First-principles data

Calculations on epsilon-iron monosilicide [#198] (-2% biaxial strain in the (111) plane) with GGA-PBE (remark: doubtful: the gap is so narrow that the bands may be crossed or inverted) yield a computed energy gap of 0.1 eV. Measurements on unstrained FeSi (B20, P213) find a band gap of 0.05 eV (at low temperature, approximate).

Calculations on Ta3NbO10 [Amm2] (+0.5% uniaxial strain along [100]) with GGA-PBEsol yield a computed direct gap E$_{g}$,dir of 2.737 eV.

With GGA-PBEsol, we obtain for a sheet of CrAsS4 (remark: not the ground state) a largest atomic spin magnetic moment of 2.485 μB.

With PET-MAD-S 1.6 (machine-learned potential), we obtain for ordered SnS$_{0.2}$Te$_{0.8}$ [#139] (remark: without LO-TO splitting) an ω$_{max}$(Γ) of 151 cm-1.

Calculations on Ge3Si3N8 [R3] (-0.75% uniaxial strain along [0001]) with GGA-PBEsol yield a computed energy gap of 3.1 eV.

With DFT-LDA, we obtain for Sc2BaSnO6 [R3] (remark: doubtful: it includes the strain energy of another functional's geometry) a formation energy of -3.2 eV/atom.

With DFT-LDA, we obtain for zinc-blende Si$_{0.5}$Ge$_{0.5}$ a bulk modulus K of 83 GPa.

Calculations on ordered Sn$_{0.125}$Ge$_{0.875}$ [#25] with GGA-PBE (remark: without LO-TO splitting) yield an ω$_{max}$(Γ) of 262 cm-1. In the lab, Sn0.125Ge0.875 (alloy, diamond cubic, biaxially strained, Fd-3m) shows a highest zone-centre phonon of 295 cm⁻¹ (film, 125 K, Raman spectroscopy).

With rev-vdW-DF2, we obtain for Sn6S [P-31c] (+0.5% biaxial strain in the (0001) plane) an electronic DOS in a window of about ±0.4 eV centered on the Fermi energy of 0.519 states/eV per atom and an avg. in-plane stress (+ = tension) of 0.404 GPa.

With EAM (force field), we obtain for Fe$_{5}$Co$_{4}$Ni [#166] (+2.25% biaxial strain in the (0001) plane) a volume per atom of 12 Å3/atom.

Calculations on PbNb$_{2}$O$_{6}$ (lead niobate) [#146] with GGA-PBEsol (remark: doubtful) yield a conduction-band effective mass of 5.51 m₀.

With AM05, we obtain for ordered PbS$_{0.5}$Se$_{0.5}$ [#123] a computed direct gap E$_{g}$,dir of 0.330 eV. Measurements on PbS0.5Se0.5 (alloy, Fm-3m) find a band gap of 0.33 eV (300 K).